HSE06 predicts that HfWS2Te2 in P3m1 (remark: doubtful: it includes the strain energy of another functional's geometry) has a formation energy of -0.7 eV per atom. vdW-DF-cx predicts that AlSiO3 in P-31m (remark: doubtful: it includes the strain energy of another functional's geometry) has a formation energy of -2.9 eV per atom. PET-MAD-S 1.6 (machine-learned potential) gives C15 TaV2 ((111)-plane biaxial strain: -0.8%) a lowest optical phonon at the zone centre (negative if imaginary) of 147.8 cm⁻¹. rSCAN predicts that Hf2GaSb3 in P-4m2 (at 3 GPa) has a volume of 21 Å³ per atom. LDA predicts that In2Ga2NSb3 in P3m1 (sheared by +1.2% between the [11-20] and [0001] axes) has a density of states within about 0.2 eV of the Fermi level of 0.188 states/eV per atom, an energy relative to the unstrained cell of 0.262 meV/atom and a shear stress of 0.274 GPa. PET-MAD-S 1.6 (machine-learned potential) predicts that orthorhombic-II HfO2 ((001)-plane biaxial strain: +2.4%) has a volume of 10 Å³ per atom. Experiment gives unstrained HfO2 (P21/c) a volume of 11.53 Å³/atom (diffraction). PBEsol predicts that Mg4Bi6O13 in Amm2 (remark: doubtful) has a hole mass (harmonic mean over directions) of 2.156 m_e. PBEsol predicts that Al2CTe in I-42d has a bulk modulus of 94 GPa. PET-OMat-S (machine-learned potential) gives BaCu2Al in P63/mmc a formation energy of -0.2 eV per atom. PBEsol gives Na3Ag2AuF6 in C2/m ((001)-plane biaxial strain: +1.6%) a lowest optical phonon at the zone centre (negative if imaginary) of 17.63 cm⁻¹, a mean electronic relative permittivity of 3.409 and a long-wavelength refractive index (mean over directions) of 1.846. SG4 predicts that In2Al2As3Sb in R3m (remark: without LO-TO splitting) has a highest zone-center phonon frequency of 346 cm⁻¹. r2SCAN+rVV10 predicts that Hf3STe5 in P3m1 has a lowest optical phonon at the zone centre (negative if imaginary) of 17.13 cm⁻¹. r2SCAN predicts that BaCa3Ir2Ag2N2 in Fmmm has a mean distance from Ca to its 2 nearest neighbours of 2.576 Å. r2SCAN predicts that SrZrPbO5 in P-1 has a density of 6.290 g/cm³, a mean distance to the nearest neighbour of 2.111 Å, a lattice constant a of 5.770 Å, a lattice constant b of 6.378 Å, a lattice constant c of 7.710 Å and a mean distance from the Sr site to its 6 nearest neighbours of 2.593 Å. PBEsol predicts that BeCuInSe3 in Cm has a volume of 21 Å³ per atom. r2SCAN predicts that Hf2InN in P63/mmc ((11-20)-plane biaxial strain: +1%) has a lattice constant a of 3.254 Å, a lattice constant c of 14.92 Å, a density of 11.88 g/cm³, a mean distance to the nearest neighbour of 2.461 Å, a shortest distance from Hf to its first shell of neighbours of 2.247 Å and a longest distance from Hf to its first shell of neighbours of 2.267 Å. In experiments on unstrained Hf2InN (Cr2AlC type, P63/mmc), c = 14.74 Å. PBEsol predicts that NbSb4 in C2/c has a formation energy of 0.0 eV per atom. SevenNet-l3i5 (machine-learned potential) gives YCuSnS3 in P21/m a volume of 22 Å³ per atom. PBEsol gives BaAuO2 in P63/mmc (+1.12% shear strain between [0001] and [11-20]) a density of states within about 0.2 eV of the Fermi level of 1.450 states/eV per atom, an energy relative to the unstrained cell of 0.057 meV/atom and a shear stress of 0.071 GPa. SG4 predicts that ZrS2 in R-3m (-1.5% biaxial strain in the (0001) plane) has a computed band gap of 0.7 eV. In the lab, unstrained ZrS2 (1T octahedral layered, P-3m1) shows a band gap of 1.68 eV. r2SCAN gives B7N5P2 in I-4m2 (at 20 GPa) a volume of 7 Å³ per atom. PBEsol predicts that Ti3WCN3 in P4/mmm (remark: without LO-TO splitting) has a highest zone-center phonon frequency of 635 cm⁻¹. MGGAC predicts that SnGe3Si6 in I-4m2 (-2% [110] uniaxial strain) has a computed band gap of 0.8 eV. PBEsol gives CaPdF5 in C2/c (remark: without LO-TO splitting) a highest zone-center phonon frequency of 592 cm⁻¹.